formula; symmetry; case; measured; functional; remark; result
InS; -; two-dimensional (2D) nanosheet; -; HSE06@PBE; -; calculated band gap 2.41 eV
SnGeSi2O8; P1, no. 1; [001] axis strained uniaxially by +1.5%; -; DFT (PBE); -; volume per atom 18.6 Å³/atom
ZnO; P42/mnm; -1% uniaxial strain along [001]; unstrained ZnO (P63mc): volume = 11.90 Å³/atom (293 K, diffraction); DFT (PBE); -; volume per atom 13.0 Å³/atom
Mo3WSe5Te3; P3m1, no. 156; -; -; rev-vdW-DF2; -; "lattice parameter along the a axis 3.389 Å; c lattice constant 26.82 Å; crystal density 7.775 g/cc; avg. NN distance rNN 2.595 Å"
Fe2InO4; R-3m; spins ferromagnetic; Fe2InO4 ((1,1)-type, R-3m): a = 3.339 Å; DFT (PBEsol); -; "lattice parameter along the a axis 3.367 Å; c lattice constant 25.29 Å; crystal density 5.826 g/cc; avg. NN distance rNN 1.998 Å"
Fe2Li2PAs; P4mm, no. 99; +3% isotropic strain within the (110) plane; -; DFT (PBEsol); -; calculated band gap 0.00 eV
SnZrSr2O6; I4/m, no. 87; -; -; DFT (PBEsol); -; relative energy E_rel (reference: P4/mbm structure) -9.48 meV per atom
ordered Ga0.75Al0.25; I4/mmm, no. 139; -; -; PET-OMat-S (machine-learned potential); -; volume per atom 18.2 Å³/atom
In2GaP2As; Imm2; +1.5% biaxial strain in the (001) plane, other dimensions held; -; WC; -; "E_strain 4.537 meV per atom; average in-plane normal stress (+ tensile, − compressive) 2.131 GPa"
InSc5N6; P2/m, no. 10; -; -; optB88-vdW; -; mh* (harmonic average over directions) 0.452 mₑ
KNbO2S; P4mm; +4.5% biaxial strain in the (001) plane; -; DFT (PBE); -; "E_strain 40.98 meV per atom; average in-plane normal stress (+ tensile, − compressive) 7.641 GPa"
ScFeLa2O6; R-3, no. 148; -; -; DFT (PBE); doubtful: the run may have ended in a false, metastable or unconverged electronic or spin state; "electronic density of states near the Fermi level (within about 0.2 eV) 0.549 states/eV per atom; degree of spin polarisation around EF -100 %; largest local magnetic moment (spin contribution) 0.925 Bohr magnetons"